Q: What does HSE give for rhombohedral LaGaO₃ (R-3c, rhombohedral)?
A: The atomic volume is 12 Å^3/atom.
Measurements on it find a volume of 11.91 Å³/atom (diffraction).

Q: What does WC give for vanadium lithium copper carbide (V₄LiCuC₂) (P-6m2, hexagonal)?
A: The DOS near EF (about ±0.2 eV) is 0.795 states/eV per atom.

Task: estimate the r²SCAN result for scandium copper manganese germanide (ScCuMnGe₂) (I-4m2, tetragonal).
Answer: net magnetic moment μ 0.7 μB per atom

Q: What does WC give for intermetallic PtAg₅ (P-6m2, hexagonal)?
A: The DOS near EF (about ±0.2 eV) is 0.336 states/eV per atom.

Q: What does BEEF-vdW give for TiRh3 (Pm-3m) (+3% uniaxial strain along [111], other dimensions held)?
A: The DOS near EF (about ±0.2 eV) is 1.016 states/eV per atom, the Fermi-surface average of vF is 3.758 10⁵ m/s, the strain energy is 15.48 meV per atom and the axial stress under uniaxial loading (tensile positive) is 11.60 GPa.

Task: estimate the PET-OMAD-S (machine-learned potential) result for CsAlTe2 (C2) (remark: doubtful).
Answer: formation energy -0.8 eV per atom

Q: What does GGA-PBEsol give for intermetallic LiCaRuGa₃ (R3m, rhombohedral) ((0001) in-plane biaxial strain of +0.75%) (remark: without LO-TO splitting)?
A: The highest Γ-point phonon frequency is 352 cm^-1.

Task: estimate the HSE result for lithium osmium fluoride (LiOsF₆) (R-3, rhombohedral).
Answer: net magnetic moment μ 0.4 μB per atom

Task: estimate the BEEF-vdW result for intermetallic HfZr₂Au (P4/mmm, tetragonal).
Answer: DOS near EF (about ±0.2 eV) 0.830 states/eV per atom and Fermi-surface average of vF 2.584 10⁵ m/s

Q: What does r²SCAN give for Mg₃Hf₂TiIr₃Ga₃ (Imm2, orthorhombic) ((001) in-plane biaxial strain of +3.6%)?
A: The longest Mg bond length in the first coordination shell is 3.380 angstrom and the strain component in the direction normal to (001) is -4.706 %.

Task: estimate the HSE12s result for SrCaZn2Sn2 (P3m1) (remark: doubtful: it relaxed to a cell whose proportions differ from the given one's by over 8%).
Answer: DOS near EF (about ±0.2 eV) 0.098 states/eV per atom

Q: What does r²SCAN give for barium titanium fluoride (BaTiF₆) (R-3m, rhombohedral)?
A: The lattice parameter a is 7.407 angstrom, the c-axis length is 7.223 angstrom, the ρ is 4.342 g/cm³, the mean nearest-neighbor separation is 1.985 angstrom, the smallest first-neighbour distance of titanium is 1.871 angstrom and the longest Ti bond length in the first coordination shell is 1.871 angstrom.
Measurements on BaTiF6 (R-3m) find a = 7.368, c = 7.252 Å (single crystal, single-crystal X-ray diffraction).

Task: estimate the HSE result for magnesium oxide (MgO) (P3m1, trigonal) (+1.2% [1-100]/[11-20] shear strain).
Answer: theoretical VBM–CBM gap 5.2 eV
Experimentally, unstrained MgO (rock salt, Fm-3m) has a band gap of 7.7 eV.

Q: What does HSE give for intermetallic AuCu₅In₂ (I4/mmm, tetragonal)?
A: The theoretical VBM–CBM gap is 0.0 eV.

Q: What does PET-OMAD-S (machine-learned potential) give for Cd₄HgSeTe₄ (Imm2, orthorhombic)?
A: The formation energy is -0.3 eV per atom.

Q: What does r²SCAN give for wurtzite-kesterite Cu₂ZnSiS₄ (uniaxial strain ε = -2% along [100])?
A: The lattice parameter a is 5.990 angstrom, the cell parameter along the b axis is 6.402 angstrom, the c-axis length is 9.525 angstrom, the ρ is 4.077 g/cm³, the mean nearest-neighbor separation is 2.193 angstrom and the smallest first-neighbour distance of zinc is 2.310 angstrom.
In experiments on Cu2ZnSiS4 (Pc), a = 6.134 Å (synchrotron powder X-ray diffraction, on the paper's own axes). In experiments on unstrained Cu2ZnSiS4 (α, orthorhombic), the density is 3.964 g/cm³ (X-ray density).

Q: What does MACE-MPA-0 (machine-learned potential) give for BeZnPbSiAs₄ (I-4, tetragonal) (remark: without LO-TO splitting)?
A: The highest Γ-point phonon frequency is 457 cm^-1.

Q: What does r2SCAN+rVV10 give for lead cadmium tin sulfide (Pb₃CdSnS₅) (R3m, rhombohedral)?
A: The formation energy is -0.7 eV per atom.

Q: What does r²SCAN give for Ba2GaNbO6 (Fm-3m) (remark: without LO-TO splitting)?
A: The highest Γ-point phonon frequency is 770 cm^-1.

Task: estimate the r²SCAN result for Li₂CaMgBr₄Cl₂ (P1, triclinic) (remark: doubtful).
Answer: directionally averaged hole effective mass (harmonic mean) 1.929 m_e

Q: What does N12 give for barium platinum telluride (BaPtTe) (P-6m2, hexagonal)?
A: The DOS near EF (about ±0.2 eV) is 0.138 states/eV per atom.

Q: What does GGA-PBEsol give for intermetallic HfAuCuIn (F-43m, cubic)?
A: The formation energy is -0.3 eV per atom.

Task: estimate the r²SCAN result for platinum germanide (PtGe₂) (Pnnm, orthorhombic).
Answer: formation energy -0.3 eV per atom

Q: What does GGA-PBEsol give for intermetallic Fe₂Cu₃ (I4/mmm, tetragonal) (remark: without LO-TO splitting)?
A: The highest Γ-point phonon frequency is 274 cm^-1.